Computed values

Calculations on ordered Hf0.5Zr0.5GaSn2 in #65 (1 + 1 superlattice) with GGA-PBEsol yield a volume per atom of 21.0 Å³ per atom.
With GGA-PBEsol, we obtain for Mo2RhCu5 in #38 a volume per atom of 12.8 Å³ per atom.
With GGA-PBEsol, we obtain for Pd2Pt2NiCu3 in P4mm (1 + 1 superlattice) a volume per atom of 13.0 Å³ per atom.
With HSE, we obtain for Cr3Sn in P63/mmc a volume per atom of 14.1 Å³ per atom.
With HSE, we obtain for ordered AgAl0.5Ga0.5O2 in #166 (1 + 1 superlattice) a volume per atom of 11.5 Å³ per atom.
Calculations on Cr2Mn3Al in P4/mmm with MACE-MPA-0 (machine-learned potential) yield a volume per atom of 11.8 Å³ per atom.
Experiment gives ZrO2 (P21/c) a volume of 11.74 Å³/atom (diffraction). With PBEsol+U, we obtain for anatase-type ZrO2 a volume per atom of 14.3 Å³ per atom.
Calculations on Ba4Cu3Ag3 in P21/m (2 + 2 superlattice) with r²SCAN yield a volume per atom of 31.3 Å³ per atom.